At the PET-OMat-S+D3(BJ) (machine-learned potential) level, GaTe (R3m) shows a volume of 29.8 Å³ per atom. Experiment gives GaTe (C2/m) a volume of 29.94 Å³/atom (diffraction). At the MACE-MPA-0 (machine-learned potential) level, hexagonal Pd₄GeTi (P6̄m2, #187) shows a volume of 15.4 Å³ per atom. According to EAM (force field), B2 FeCo has a volume of 11.4 Å³ per atom. Experimentally, it has a volume of 11.66 Å³/atom (diffraction). At the PET-OMat-S (machine-learned potential) level, rhombohedral Ga₂CS (R3m, #160) (+2% uniaxial strain along [0001]) shows a volume of 16.7 Å³ per atom. According to MACE-MPA-0 (machine-learned potential), monoclinic Zn₂InAl₃O₈ (Cm, #8) (+1% uniaxial strain along [100]) has a volume of 10.9 Å³ per atom. At the r²SCAN+D3(BJ) level, cubic Se (selenium) (Pm3̄m, #221) shows a volume of 21.9 Å³ per atom. Measurements on Se (P21/c) find a volume of 28.47 Å³/atom (173 K, diffraction). At the DFT-PBEsol level, tetragonal CoAgAl₂ (P4/mmm, #123) (spins alternating (100) planes) shows a volume of 13.7 Å³ per atom. According to PET-MAD-S 1.6 (machine-learned potential), Pt3Cu2Hg3 (P4mm) has a volume of 16.7 Å³ per atom. At the GFN1-xTB (tight binding) level, monoclinic InGa₆AlN₈ (Pm, #6) (-1% biaxial strain in the (010) plane) shows a volume of 13.2 Å³ per atom. According to rVV10, hexagonal AgInPCl (P6̄m2, #187) (at 4 GPa) has a volume of 24.7 Å³ per atom. According to RPBE, trigonal MgZnO₂ (P3m1, #156) (-1.5% uniaxial strain along [1-100]) has a volume of 12.6 Å³ per atom. At the PBE+D3(BJ) level, 4H-tin diselenide (-4.5% biaxial strain in the (0001) plane) shows a volume of 24.2 Å³ per atom. Measurements on unstrained SnSe2 (P-3m1) find a volume of 25.74 Å³/atom (diffraction). At the SevenNet-0 (machine-learned potential) level, ScLuO3 (P3m1) (at 10 GPa) shows a volume of 11.3 Å³ per atom. According to PET-OMat-S (machine-learned potential), calcite calcium carbonate (+1.6% biaxial strain in the (0001) plane) has a volume of 12.8 Å³ per atom. As measured, unstrained CaCO3 (R-3c) has a volume of 12.20 Å³/atom (diffraction). At the DFT-PBEsol level, bismuth-II shows a volume of 32.3 Å³ per atom. When Bi (R-3m) is measured, the volume is 35.38 Å³/atom (diffraction). At the MACE-MPA-0 (machine-learned potential) level, tetragonal TiMo₃Co₈ (P4̄m2, #115) shows a volume of 12.2 Å³ per atom. At the PBE+D3 level, ZnAl (R-3m) (+3% biaxial strain in the (0001) plane) shows a volume of 15.7 Å³ per atom. According to EAM (force field), cubic FeCo₃ (Pm3̄m, #221) has a volume of 11.3 Å³ per atom. According to DFT-r2SCAN, NbMoN2 (P-3m1) (at 15 GPa) has a volume of 10.1 Å³ per atom. At the rigid-ion Morse (force field) level, pyrophanite (manganese titanate) (R3̄, #148) shows a volume of 11.2 Å³ per atom. Experimentally, it has a volume of 10.89 Å³/atom (diffraction). According to DFT-PBE, body-centered cubic barium has a volume of 63.5 Å³ per atom. In the lab, it shows a volume of 63.44 Å³/atom (300 K, diffraction). According to DFT-PBEsol, hexagonal TaNbC₂ (P6̄m2, #187) has a volume of 12.9 Å³ per atom. According to DFT-PBEsol, Zr2Ti2CrN5 (Immm) (+4.5% uniaxial strain along [100]) has a volume of 10.6 Å³ per atom. According to DFT-PBE, orthorhombic HAlSe₂ (Pnma, #62) has a volume of 21.7 Å³ per atom.